Simulation summary

According to r²SCAN+rVV10, Zr2PtS6 (P-3m1) has a calculated widest gap near the Fermi level of 0.818 eV and a calculated gap between filled and empty levels of 0.818 eV.

At the r²SCAN+rVV10 level, the Zn_Pt defect in 1T-PtS2 (1-in-9 replacement) (remark: doubtful: the moment doesn't fit the electron count, so bands are partly filled on this k-mesh) shows a calculated widest gap near the Fermi level of 0.306 eV and a calculated gap between filled and empty levels of 0.000 eV. In the lab, undoped PtS2 (P-3m1) shows a band gap of 0.7 eV (powder, quoted from Hulliger).

According to HSE06 hybrid DFT, ordered CdSe0.75Te0.25 (R3m) has a calculated widest gap near the Fermi level of 0.904 eV and a calculated gap between filled and empty levels of 0.904 eV.

At the HSE12 level, the Be_Zn defect in ZnSnPAs (I212121) (1-in-8 replacement) shows a calculated widest gap near the Fermi level of 1.535 eV and a calculated gap between filled and empty levels of 1.535 eV.

At the HSE06 hybrid DFT level, the In_Cd defect (site 2 of 2) in ordered Cd0.75Zn0.25Se (Amm2) (1-in-12 replacement) shows a calculated widest gap near the Fermi level of 1.324 eV and a calculated gap between filled and empty levels of 0.000 eV.

According to HSE06 hybrid DFT, Al7PAs6 (Cm) has a calculated widest gap near the Fermi level of 2.111 eV and a calculated gap between filled and empty levels of 2.111 eV.

At the r²SCAN0 level, Mg2Zn4SSe5 (P3m1) shows a calculated widest gap near the Fermi level of 3.766 eV and a calculated gap between filled and empty levels of 3.766 eV.

According to evGW0@PBEsol, the S_O defect (next to 4 Al) in CaTi2O4-type MgAl2O4 (6.25% S doping) has a calculated widest gap near the Fermi level of 6.340 eV and a calculated gap between filled and empty levels of 6.340 eV.

According to HSE06 hybrid DFT, F substituting for O (site 3 of 6) in Sc2ZnVO6 (P1) (1 in 18) has a calculated widest gap near the Fermi level of 2.242 eV, a calculated gap between filled and empty levels of 2.242 eV, a net spin moment of the cell of 4 μB and a largest spin moment on one atom of 1.608 μB.

According to HSE06 hybrid DFT, the Cl_S defect in Na3VO3S (R3c) (1-in-4 replacement) has a calculated widest gap near the Fermi level of 2.214 eV, a calculated gap between filled and empty levels of 2.074 eV, a net spin moment of the cell of 1 μB and a largest spin moment on one atom of 0.894 μB.

At the rVV10 level, the Cl_S defect (2-fold site) in SbAsS3 (Pnma) (1-in-24 replacement) shows a calculated widest gap near the Fermi level of 0.997 eV and a calculated gap between filled and empty levels of 0.000 eV. Experimentally, SbAsS3 (amorphous) has an optical gap of 1.93 eV (film, 298 K, indirect allowed Tauc fit, as-prepared, optical transmission).

According to HSE06 hybrid DFT, the Se_W defect (site 2 of 2) in monoclinic WO3 (P21/c) (1-in-8 replacement) (remark: doubtful: the cell isn't fully relaxed) has a calculated widest gap near the Fermi level of 2.536 eV and a calculated gap between filled and empty levels of 2.536 eV. Experimentally, undoped WO3 (P21/c) has a band gap of 2.7 eV (indirect).